cubic perovskite strontium zirconate; optB88-vdW; V/N 14.5 A^3/atom [experiment: SrZrO3 (Pnma): volume 13.79 Å³/atom (diffraction)]
As<sub>2</sub>Sn<sub>2</sub>O<sub>7</sub> [No. 227]; PBEsol; directionally averaged hole effective mass (harmonic mean) 2.941 m₀; G<sub>Hill</sub> 75.75 GPa; Young's modulus (Voigt–Reuss–Hill average) 197.9 GPa; C<sub>11</sub> 309.4 GPa; C<sub>12</sub> 100.4 GPa
Mo<sub>2</sub>WReO<sub>12</sub> [No. 107], under uniaxial strain of +2.4% in the [001] direction, other dimensions fixed; MACE-MPA-0 (machine-learned potential); energy relative to the unstrained structure 3.092 meV atom⁻¹; applied uniaxial stress (σ > 0 for tension) 2.615 GPa
ScNi [No. 221], -3% equibiaxial strain in (001); PBEsol (remark: without LO-TO splitting); highest phonon wavenumber at q = 0 (without LO–TO splitting) 212 cm^-1
SnGe<sub>2</sub>Te<sub>3</sub> [No. 164], -1% equibiaxial strain in (0001); PBEsol; calculated E<sub>gap</sub> 0.00 eV
HgBaTe<sub>2</sub> [No. 166]; PBEsol; V/N 34.6 A^3/atom
luzonite AlGa<sub>3</sub>As<sub>4</sub> [No. 215], +2.4% (001) biaxial strain, out-of-plane dimension fixed; r2SCAN; directionally averaged hole effective mass (harmonic mean) 0.123 m₀; energy relative to the unstrained structure 13.17 meV atom⁻¹; direction-averaged in-plane stress σ<sub>ip</sub> (positive for tension) 3.674 GPa
Pt<sub>2</sub>NaS<sub>3</sub> [No. 166]; PBEsol; minimum optical phonon frequency ω<sub>min</sub> at the Γ point (imaginary modes negative) 65.71 cm^-1